Simulation summary

Calculations on Y2Co6Al3B [P-6m2] with MACE-MPA-0 (machine-learned potential) yield a volume per atom of 13.9 Å^3/atom.
Calculations on iron iridium nickel silicide (Fe2Ir5Ni2Si) [P4/mmm, No. 123] with PBEsol yield a volume per atom of 12.4 Å^3/atom.
Calculations on Ti3S4SeTe [P3m1, No. 156] (P = 2 GPa) with LDA yield a volume per atom of 18.3 Å^3/atom.
In the lab, GaP (F-43m) shows a volume of 20.24 Å³/atom (diffraction). With SCAN, we obtain for wurtzite GaP [P63mc] a volume per atom of 20.5 Å^3/atom.
Calculations on Ge13C [I-4m2, No. 119] with PBEsol yield a volume per atom of 21.1 Å^3/atom.
Calculations on Cr4WC4N [R-3m] with PBEsol yield a volume per atom of 8.7 Å^3/atom.
With LDA, we obtain for intermetallic LaMnTiPb2 [I-4m2, No. 119] (remark: not the ground state; doubtful) a volume per atom of 23.0 Å^3/atom.
Calculations on W3MoN4 [Cm] with PBEsol yield a volume per atom of 10.0 Å^3/atom.
Experimentally, unstrained LuVO4 (I41/amd) has a volume of 12.80 Å³/atom (298 K, diffraction). Calculations on zircon LuVO4 (-1.5% (001) biaxial strain) with HSE06 yield a volume per atom of 12.6 Å^3/atom.
Calculations on calcium hafnium titanium oxide (Ca2HfTiO6) [P4/mbm, No. 127] with PBEsol yield a volume per atom of 11.9 Å^3/atom.
In experiments on unstrained Bi2Se3 (R-3m), the volume is 28.38 Å³/atom (diffraction). Calculations on rhombohedral Bi2Se3 [R-3m, No. 166] (-1.5% strain applied along the [1-100] axis) with HSE06+D3 yield a volume per atom of 28.9 Å^3/atom.
Calculations on intermetallic Zn2PtSn [Cmc21, No. 36] with r2SCAN yield a volume per atom of 18.0 Å^3/atom.
In the lab, RuGa (Pm-3m) shows a volume of 13.64 Å³/atom (diffraction). With TM, we obtain for CsCl-type RuGa a volume per atom of 13.5 Å^3/atom.
As measured, C8H20AuF6N4P (C2/m) has a volume of 9.40 Å³/atom (90 K, diffraction). Calculations on C8H20AuF6N4P [C2/m, No. 12] with HSE06+D3 yield a volume per atom of 9.3 Å^3/atom.
With rev-vdW-DF2, we obtain for MgAl2SiO6 [P-3m1, No. 164] a volume per atom of 10.2 Å^3/atom.
Calculations on Sr4As2ClBr [P2/m, No. 10] (P2/m ordering, 46% unlike pairs) with r2SCAN yield a volume per atom of 32.3 Å^3/atom.
In the lab, YSi2 (P6/mmm) shows a volume of 17.71 Å³/atom (diffraction). With r2SCAN, we obtain for ThSi2-type YSi2 [I41/amd, No. 141] a volume per atom of 19.2 Å^3/atom.
Calculations on calcium gallium germanide (Ca5Ga4Ge) [P4/mmm, No. 123] with LDA yield a volume per atom of 22.3 Å^3/atom.
Calculations on intermetallic NbWFe2Co8 [P-4m2, No. 115] (+1.5% (100) biaxial strain) with CHGNet 0.3.0 (machine-learned potential) yield a volume per atom of 12.1 Å^3/atom.
Calculations on intermetallic TaMnIrNi [Pmmm, No. 47] with PBEsol yield a volume per atom of 13.2 Å^3/atom.
With PET-OMat-S (machine-learned potential), we obtain for intermetallic CoNi [C2/m, No. 12] a volume per atom of 10.8 Å^3/atom.
Calculations on magnesium cadmium zinc sulfide (Mg2Cd2ZnS5) [Imm2, No. 44] with r2SCAN yield a volume per atom of 23.0 Å^3/atom.
Calculations on NpCuAsO [P4/nmm] with PBEsol yield a volume per atom of 14.9 Å^3/atom.
With PBEsol, we obtain for cadmium tin zinc telluride (CdSnZn2Te4) [I-4, No. 82] (-0.75% (001) biaxial strain) a volume per atom of 33.1 Å^3/atom.